MoTi₇Ca₃₂N₃₂ [#1] by r2SCANh → computed bandgap energy 0.63 eV
GaTb₃S₂ [#139], spin polarisation off by HSE (remark: 4f levels left out) → computed bandgap energy 0.00 eV
Cd2GeSiAs4 [I-4] by HSE → computed bandgap energy 1.01 eV
NdTm3S6 [P21/m] by HSE (remark: 4f levels left out) → computed bandgap energy 1.39 eV
MgTe (magnesium telluride) [#225] by r2SCAN+rVV10 → computed bandgap energy 0.98 eV [lab value: MgTe (F-43m): band gap = 3.5 eV (quoted in the Experimental column of Table 1)]
Sr2BeN2 [I4/mmm] by HSE → computed bandgap energy 1.83 eV
TaCu₂RbTe₄ [#40] by HSE → computed bandgap energy 1.86 eV
LaSi₂P₆ [#36] by r2SCAN+rVV10 → computed bandgap energy 1.04 eV
Zn3Al2Se6 [C2] by r2SCAN+rVV10 → computed bandgap energy 2.48 eV
ZnWO4 [P2/c] by r2SCANh → computed bandgap energy 4.20 eV
K6MgO4 [P63mc] by HSE → computed bandgap energy 3.09 eV
ThCCl [#12] by HSE → computed bandgap energy 0.00 eV
Sr₂SiS₄ [#11] by DD-r2SCANH with spin-orbit coupling → computed bandgap energy 4.82 eV [lab value: band gap = 4.35 eV (monoclinic P21/m, powder, diffuse reflectance)]
NiFeV4O12 [P-1] by r²SCAN → computed bandgap energy 0.09 eV
Ba₂KO [#67], spin polarisation off by r2SCAN+rVV10 → computed bandgap energy 0.00 eV
Al₄SiO₈ [#12] by r²SCAN → computed bandgap energy 5.53 eV [lab value: Al4SiO8 (mullite, Pbam): band gap = 7.7 eV (single crystal, 2:1-mullite)]